First-principles data

CsNiO2 (C2/m, monoclinic) / PBE+U / electronic part of the relative permittivity (εel): 3.71 / lowest zone-center optical phonon frequency: 49 cm⁻¹ / wavenumber of the highest vibrational mode at the Brillouin zone center with TO–LO splitting: 705 cm⁻¹
NbOF3 (Imm2, orthorhombic) / r2SCAN+rVV10 / V/N: 12.8 Å3/atom
Co2Cr3O12 (C222, orthorhombic) / r2SCAN+U / net magnetic moment μ: 0.00 μB per atom
SbCNCl6 (I4) / optB86b-vdW / formation energy: -0.43 eV/atom
Ra5PdTl2 (Fmmm, orthorhombic) / r2SCAN meta-GGA / maximum local magnetic moment: 0.18 μ_B / saturation magnetic polarisation Js: 0.03 T / magnitude of the spin polarization at the Fermi level: 59 % / magnetic energy difference ΔE = E_other − EFM (lowest-energy other order): 40 meV per magnetic atom
TlCdF3 (Amm2, orthorhombic) / HSE06 hybrid DFT / calculated Eg: 5.26 eV
K2MoCl6 (C2/m, monoclinic) / r2SCAN+U+rVV10 / maximum local magnetic moment: 1.42 μ_B / saturation magnetic polarisation Js: 0.00 T / magnetic energy difference ΔE = E_other − EFM (lowest-energy other order): -5 meV per magnetic atom
Tl2HgGeS4 (I-42m, tetragonal) / HSE06+D3 / formation energy: -0.41 eV/atom
MgWF6 (R-3, rhombohedral) / r2SCAN+U / formation energy: -3.14 eV/atom
Ti3Mn3BP2 (P-62m, hexagonal), no spin / r2SCAN meta-GGA / formation energy: -0.88 eV/atom
GdRhZn2 (I4/mmm, tetragonal) / r2SCAN meta-GGA / net magnetic moment μ: 0.00 μB per atom
FeSb2 (Pnnm, orthorhombic), no spin / r2SCAN meta-GGA / formation energy: 0.14 eV/atom [experiment: FeSb2 (Pnnm): formation enthalpy -15.1 kJ/mol (298 K)]
MgGe2F6 (P2_1/c, monoclinic) / r2SCAN meta-GGA / ρ_calc: 2.84 g/cm³ / decomposition energy (negative if stable): 45 meV/atom / atomisation energy per atom: 4.38 eV/atom
CaNi2Ga (P6_3/mmc, hexagonal) / r2SCAN+rVV10 / net magnetic moment μ: 0.00 μB per atom
MgS2O7 (P2_1, monoclinic), gap: G0W0, wavelength: 589, thickness: 500 / r2SCAN meta-GGA / calculated Kane energy at the minimum direct band gap: 0.00 eV
K2Zn3Se4 (C222, orthorhombic) / HSE06 hybrid DFT / V/N: 26.1 Å3/atom
Co3CrI8 (C2/c) / r2SCAN+U+rVV10 / V/N: 31.8 Å3/atom
A15 Nb3Pt / DFT (PBE) / compression modulus: 205 GPa
MgSn(OH)6 (R3, rhombohedral) / r2SCAN+rVV10 / net magnetic moment μ: 0.00 μB per atom
YBiSe3 (P2/m, monoclinic) / DFT (PBE) / formation energy: -1.12 eV/atom
BaFeO3 (C2/c, monoclinic) / r2SCAN+U / ρ_calc: 5.92 g/cm³ / decomposition energy (negative if stable): 80 meV/atom [experiment: BaFeO3 (perovskite type): density 6.303 g/cm³ (X-ray cell volume)]
alpha-CoV2O6 (C2/m, monoclinic) / r2SCAN meta-GGA / net magnetic moment μ: 0.33 μB per atom [experiment: saturation moment per atom 0.5 μB (powder, in a saturating field, 2 K, SQUID-VSM)]
Gd(NH2)F2 (P21/m) / r2SCAN+rVV10 (remark: the magnetic order is undecided) / net magnetic moment μ: 1.17 μB per atom
Heusler YPd2Pb (Fm-3m, cubic) / DFT (PBE) / ρ_calc: 10.28 g/cm³ / decomposition energy (negative if stable): 11 meV/atom / atomisation energy per atom: 4.33 eV/atom / DOS at EF: 0.51 per eV per atom